Calculated properties

compound  space group  method  volume [Å³/atom]  expt.
monoclinic Hf6C5O  No. 12  DFT-r2SCAN  12.4  -
orthorhombic Mn3As  No. 63  DFT-r2SCAN  15.3  -
rhombohedral Mn2Se3  No. 148  r2SCAN+rVV10  20.9  -
tetragonal Mn2Ga3  No. 83  DFT-r2SCAN  14.5  -
hexagonal Ti3C2S  No. 194  DFT-r2SCAN  11.7  -
FeB-type YNi  Pnma  DFT-r2SCAN  20.1  volume 20.34 Å³/atom (diffraction)
tetragonal Y2MoO6  No. 136  DFT-r2SCAN  13.5  Y2MoO6 (C2/c): volume 12.70 Å³/atom (diffraction)
tetragonal ScCo2B2  No. 139  DFT-r2SCAN  10.1  -